DFT results

formula  space group  system  theory  result  lab value
InIrO4  P21/c  -  DFT (r2SCAN)  crystal density 8.74 g cm⁻³; energy above the lowest-energy combination of other phases 24 meV atom⁻¹; energy of cohesion 4.70 eV/atom; Fermi-level density of states 0.16 per eV per atom  -
Cs2Te2  Pbam, #55  -  r2SCAN+rVV10  volume 43.8 A^3/atom  -
B1 BaTe  -  -  diffusion Monte Carlo on cohesion (with LDA's fixed nodes, against r2SCAN+rVV10)  ΔE_coh (DMC − DFT) -0.20 eV/atom  -
GeAs  R3m, #160  -  DFT (r2SCAN)  formation energy -0.04 eV/atom  -
ScIr3Si7  R-3c, #167  -  DFT (r2SCAN)  formation energy -0.71 eV/atom  -
MnCo5Ga2  I4/mmm, #139  -  PBEsol+DMFT at 600 K with a fixed double counting  proportion of states on the magnetic ions at the poorer edge of the DMFT band gap, defined as 0 if the gap is absent or set by a broad band 0.00 %  -
InSb3Se6(001) surface  P21/m, #11  -  r2SCAN+rVV10  surface formation energy 0.21 J/m2  -
KEr2CuSe4  Cmcm  -  DFT (r2SCAN)  volume 25.0 A^3/atom  volume = 24.69 Å³/atom (diffraction)
Mn5FeCo4  P4/mmm, #123  -  DFT (r2SCAN)  negative of the reaction energy for N2 uptake 2.01 eV per molecule; first-step N2 uptake by mass 5.5 %  -
CaLaNi2  Amm2, #38  -  DFT (r2SCAN)  K0 45 GPa  -
rutile RuO2  -  -  DFT (r2SCAN)  magnetic moment 0.00 Bohr magnetons per atom  -
HfZr5N6  C2/m, #12  -  DFT (r2SCAN)  shear modulus G 160 GPa; modulus of elasticity in tension 400 GPa  -
hollandite KV4O8  -  -  PBEsol+DMFT at 600 K  proportion of states on the magnetic ions at the poorer edge of the DMFT band gap, defined as 0 if the gap is absent or set by a broad band 0.00 %  -
YAl3Ge3  R-3  -  DFT (r2SCAN)  formation energy -0.35 eV/atom  -
CaAl2As2O7  R32  -  DFT (r2SCAN)  crystal density 3.41 g cm⁻³; energy above the lowest-energy combination of other phases 18 meV atom⁻¹; energy of cohesion 5.41 eV/atom  -
Cu3Mo2O9  Pnma  -  r2SCAN+U  formation energy -1.44 eV/atom  -
CaBi6V4O20  P-1, #2  -  hybrid DFT (HSE06)  modulus of elasticity (HSE06) 63 GPa; shear modulus G 26 GPa; incompressibility 34 GPa; minimum shear modulus 8.3 GPa; minimum Poisson's ratio over all directions -0.517  -
B4C  Cm, #8  -  AFQMC on cohesion (against r2SCAN)  ΔE_coh (AFQMC − DFT) -0.17 eV/atom  -
Ga2GeTe  I-42d, #122  -  DFT (PBEsol)  magnetic moment 0.00 Bohr magnetons per atom  -
ordered Sn0.5Ge0.5Te  R-3m, #166  reaction: release_Te  the RPA on a reaction (on r2SCAN's orbitals)  energy needed to release solid Te (RPA) -0.11 eV per Te atom  -
Fe3C-type Pd3Si  -  -  DFT (r2SCAN)  formation energy -0.61 eV/atom  formation enthalpy = -0.655 eV/atom (298 K)
Li2Mn3F8  R-3m, #166  start: HSE06  spin-polarised G0W0 from HSE06 (with r2SCAN+U's spin-orbit coupling added)  G0W0(HSE06) quasiparticle gap including SOC 7.28 eV; splitting between majority- and minority-spin CBMs (HSE06-based G0W0, SOC included) 0.62 eV; E(lowest empty d) − E_CBM (G₀W₀/HSE06 + SOC) 2.40 eV  -
KC6O3NH4  P21/c, #14  -  GW (G0W0 from r2SCAN)  theoretical band gap 4.01 eV  -
Mn2FeAl3  P4/mmm, #123  -  the RPA on formation and cohesion (on r2SCAN's orbitals)  atomisation energy per atom within the random phase approximation (RPA) 3.41 eV/atom  -
NiRhGe2  Pmc21, #26  -  DFT (r2SCAN)  formation energy -0.41 eV/atom  -
Rb2LiAsO4  Cmc21, #36  -  DFT (r2SCAN)  crystal density 3.93 g cm⁻³; energy above the lowest-energy combination of other phases -8 meV atom⁻¹; energy of cohesion 4.11 eV/atom  -
ordered Ta0.5Nb0.5Te2  P1, #1  -  r2SCAN+rVV10  formation energy -0.48 eV/atom  -
Co2GaSn  Fm-3m  -  DFT (r2SCAN)  shear modulus G 55 GPa; modulus of elasticity in tension 149 GPa  -
ordered CdTe0.8S0.2  P3m1, #156  -  HSE06, with r2SCAN's spin-orbit correction  theoretical bandgap of the PV cell absorber 0.79 eV  -
MgPtO3  R-3  (0001) surface  DFT (r2SCAN)  surface formation energy 0.95 J/m2  -
Ti3P  P42/n  -  DFT (r2SCAN)  volume 15.4 A^3/atom  -
ordered PbZr0.5Ti0.5O3(101) surface  P4mm, #99  -  DFT (r2SCAN)  surface formation energy 0.99 J/m2  -